Calculations on CsGeI3 [R3m] (on the r2SCAN+rVV10 structure) with DD-RSH-CAM with spin-orbit coupling yield a calculated band gap of 1.21 eV. When it is measured, the band gap is 1.6 eV.
With vdW-DF-cx, we obtain for haydeeite (Cu3Mg(OH)6Cl2) an energy of formation of -1.08 eV per atom.
Calculations on B6O [R-3m] with SCAN yield an isotropic shear modulus of 219 GPa, an isotropic Young's modulus of 505 GPa, an isotropic Poisson's ratio of 0.151, an elastic constant C11 of 618 GPa, an elastic constant C12 of 132 GPa and an elastic constant C13 of 50.8 GPa. In the lab, B6O (R-3m) shows a shear modulus of 203 GPa (ceramic, 298 K, with <1% boron, extrapolated to zero porosity) and a Young's modulus of 470 GPa (ceramic, 298 K, with <1% boron, extrapolated to zero porosity).
Calculations on normal spinel ZnFe2O4 with PBE+D3 yield a lattice constant a of 8.445 Å. In experiments on ZnFe2O4 (Fd-3m), a = 8.42 Å (H1_1 (spinel type), diffraction).
Calculations on rhombohedral Bi2MnTe4 [R-3m] with r2SCANh yield an energy of formation of -0.39 eV per atom.
With r²SCAN, we obtain for chalcopyrite ZnSnAs2 a cohesive energy of 2.86 eV per atom.
Calculations on MgO [Fm-3m] with vdW-DF2 yield an energy of formation of -3.08 eV per atom. In experiments on it, the formation enthalpy is -143.84 kcal/mol (fcc, 298 K).
With GGA-PBE, we obtain for D024 TiPd3 a volume of 15.1 Å³ per atom. As measured, TiPd3 (Pm-3m) has a volume of 13.94 Å³/atom (diffraction).
With r2SCANh, we obtain for monoclinic SrGa2O4 [P2_1/c] a calculated least direct gap of 4.75 eV.
With LC-ωPBE, we obtain for vacancy-ordered double perovskite Cs2TeBr6 (structure from r2SCAN with the rVV10 vdW correction) a calculated band gap of 6.61 eV. As measured, Cs2TeBr6 (Fm-3m) has an optical gap of 2.68 eV (powder, UV-visible absorption).
With LAK, we obtain for NiCr2O4 [Fd-3m] a volume of 10.6 Å³ per atom. In experiments on it, the volume is 10.24 Å³/atom (302 K, diffraction).
Calculations on CTGS (Ca3Ga3TaSi2O14) with HSE yield an energy of formation of -2.77 eV per atom.